Calculated properties

Ge2BiSbTe5 [Cm], biaxially strained by -2.25% in the (001) plane; PET-MAD-S 1.6 (machine-learned potential); average volume per atom: 31.6 A^3/atom
L10 FePd [P4/mmm]; EAM (force field); average volume per atom: 13.4 A^3/atom
ordered InP0.875As0.125 [Cm]; GFN1-xTB (tight binding); average volume per atom: 26.8 A^3/atom
HgMg3S2Se2 [Cmm2]; PBEsol; average volume per atom: 24.9 A^3/atom
calcite-type GaBO3, biaxially strained by +1% in the (0001) plane; PBEsol; average volume per atom: 8.7 A^3/atom; vs expt.: unstrained GaBO3 (R-3c): volume 8.53 Å³/atom (100 K, diffraction)
Hf2ZrTi2N5 [Imm2], biaxially strained by +1% in the (001) plane; PBEsol; average volume per atom: 10.8 A^3/atom
ordered Si0.5Ge0.25Sn0.25 [R3m]; r²SCAN; average volume per atom: 24.1 A^3/atom
ordered Ge0.25Si0.75O2 [C2], under an applied pressure of 8 GPa; SevenNet-l3i5 (machine-learned potential); average volume per atom: 11.8 A^3/atom